DFT results

At the r2SCAN level, the (211) Fe8 Mn1 surface [I4/mmm, #139] shows a surface energy of 2.5 J/m2. According to RPBE, the (013) Pt1 Rh2 surface [Pnma, #62] has an adsorption energy of CO by RPBE of -1.74 eV. According to r2SCAN+U, Ni7 O21 Sr9 [R-3c, #167] has a shear modulus of 61 GPa and a Young's modulus of 157 GPa. According to an optimally tuned hybrid, CsTbS2 [P63/mmc] (remark: 4f levels left out) has a calculated band gap of 3.8 eV. At the the study of doping limits (r2SCAN, against HSE06's band edges) level, LiInSi2O6 clinopyroxene shows a n-type doping limit below the conduction-band bottom of 0.87 eV, a p-type doping limit above the valence-band top of 1.92 eV and a lower doping limit of 0.87 eV. According to r2SCAN, the (11-3) Au2 La5 surface [C2/c, #15] (remark: perhaps lowered by a distortion) has a surface energy of 0.8 J/m2. According to r2SCAN, Bi1 Mg2 O4 [Fd-3m, #227] has a largest atomic moment of 0.16 μB, a magnetisation of 0.00 T and a lead of parallel spins over the best other order of -7 meV per magnetic atom. According to LDA, the (10-11) Na6 Pd1 Sn2 surface [R-3m, #166] has a surface energy of 0.3 J/m2. According to RPBE, the (0001) Co2 Dy2 I1 surface [P6_3/mmc, #194] has an adsorption energy of N by RPBE of -1.50 eV. At the B3LYP level, Ba8Sr7Bi8PtIn8O48 [P1] shows a formation energy of -1.9 eV/atom. According to r2SCAN, B1 S5 Ta4 [C2/m, #12] has a shear modulus of 66 GPa and a Young's modulus of 159 GPa. According to r2SCAN+rVV10, NaTl3Se4 [P4/mcc] has a formation energy of -0.5 eV/atom. According to r2SCAN, the (116) Au4 Cu3 In1 surface [I4/mmm, #139] has a surface energy of 1.0 J/m2. According to RPBE, the (11-20) Hg2 Mg7 surface [P-3m1, #164] (remark: on (11−20), O nearest to Mg, H to Hg) has a barrier to splitting gaseous H2O in RPBE of 0.16 eV, a barrier to splitting adsorbed H2O in RPBE of 0.53 eV and a transition-state energy for splitting H2O in RPBE of 0.16 eV. At the r2SCAN level, the (001) surface of Ti4TaN4 [I4/m] (remark: on (001), next to Ta and Ti) shows an energy of H2's fragments side by side in r2SCAN of -0.50 eV. At the r2SCAN level, Ge1 Pt1 U1 [Pnma, #62] shows a largest atomic moment of 2.30 μB, a magnetisation of 0.00 T, a size of the spin polarisation at Fermi level of 0.00 % and a lead of parallel spins over the best other order of -50 meV per magnetic atom. According to r2SCAN, Al1 B8 Nb3 [P6/mmm, #191] has a shear modulus of 168 GPa and a Young's modulus of 414 GPa. At the r2SCAN level, Al5 Cu2 Zr1 [I4/mmm, #139] shows a calculated band gap of 0.0 eV. At the r2SCAN level, Ru1 Sb2 Zr6 [P-62m, #189] shows an elongation of the equilibrium shape of 1.06, a flatness of the equilibrium shape of 1, a share of the equilibrium shape on its main form of face of 45 %, a mean surface energy of the equilibrium shape of 1.547 J/m², a formation energy of a 5 nm particle of -0.395 eV per atom and a sphericity of the equilibrium shape of 0.96. According to r2SCAN, C3 Cr2 Nb2 [Cmcm, #63] has a bulk modulus of 217 GPa. At the a hydrogen-like model (on r2SCAN+rVV10's band mass) level, Cl on Se's site in Zn4TeSe3 [R3m] (remark: a hydrogen-like estimate) shows a defect's donor level by HSE06, below the conduction-band bottom of 0.02 eV and a defect's deepest level by HSE06, from the nearer band edge of 0.02 eV. At the r2SCAN level, GdCu9In2 [P4/mbm] shows a shear modulus of 42 GPa and a Young's modulus of 113 GPa. According to r2SCAN, Ga4 Hf2 Ti3 [P2_1/c, #14] has a net magnetic moment of 0.0 μB/atom. According to r2SCAN, the (001) surface of LiNi4O5 [I4/m] (remark: on (001), next to Ni and O) has a barrier to splitting adsorbed H2 in r2SCAN of 0.54 eV, a barrier to splitting gaseous H2 in r2SCAN of 0.4 eV and a transition-state energy for splitting H2 in r2SCAN of 0.40 eV. According to r2SCAN, B3 Ba5 F1 O9 [Pnma, #62] has a bulk modulus of 57 GPa. At the the study of doping limits (r2SCAN+rVV10, against HSE06's band edges) level, Cs2 Pb2 Te3 [C2/c, #15] shows a p-type doping limit above the valence-band top of -0.04 eV and a n-type doping limit below the conduction-band bottom of 0.34 eV. According to r2SCAN+rVV10, the (101) surface of Mg2Cd2TeSe3 [C2] has an ionization energy of 6.1 eV. According to r2SCAN, the (10-13) Ho2 Ir3 Ru1 surface [P6_3/mmc, #194] has a surface energy of 2.2 J/m2. At the r2SCAN+rVV10 level, B1 Rb1 S2 [R-3c, #167] shows a formation energy of -1.0 eV/atom. At the HSE06 level, Ag8 Ba16 O32 Pr1 Sc7 [I4/mmm, #139] (remark: 4f levels left out) shows a calculated band gap of 3.1 eV. According to r2SCAN+rVV10, LaCrOS2 [Pnma] has a volume of 17 Å³/atom. In the lab, LaCrOS2 (Pnma) shows a volume of 17.41 Å³/atom (diffraction). At the r2SCAN level, the (101) Al1 Co4 Ru1 surface [C2/m, #12] shows a surface energy of 2.3 J/m2.